First-principles data

We ran PBE+D3 on the (110) surface plane of orthorhombic tridymite (SiO2) in C222_1 (13.2 Å film) and found that its ionisation energy is 6.45 eV. In experiments on SiO2 (amorphous), the ionisation energy is 9.4 eV.

When geikielite (TiMgO3) in R-3 is calculated with GGA-PBEsol, the V/N is 10.2 Å³/atom. As measured, it has a volume of 10.25 Å³/atom (diffraction).

When Zn2Li2PAs in R3m is calculated with HSE, the calculated direct band gap is 1.845 eV.

When a neutral O interstitial in MoIr3 in Pm-3m (32-atom cell) is calculated with DFT-LDA, the DOS near EF (about ±0.4 eV) is 0.746 states/eV per atom.

When A-type La2O3 is calculated with GGA-PBEsol, the formation energy is -3.49 eV/atom. When La2O3 (P-3m1) is measured, the formation enthalpy is -428.7 kcal/mol (hexagonal, 298.15 K).

When NiO8ICl in R3 is calculated with r²SCAN, the net spin moment is 0.18 μB/atom.

We ran PET-MAD-S 1.6 (machine-learned potential) on TlCsClI in P4mm and found that its formation energy is -1.55 eV/atom.

When Pt in Fm-3m is calculated with GGA-PBE, the V/N is 15.6 Å³/atom. When Pt (Fm-3m) is measured, the volume is 15.09 Å³/atom (diffraction).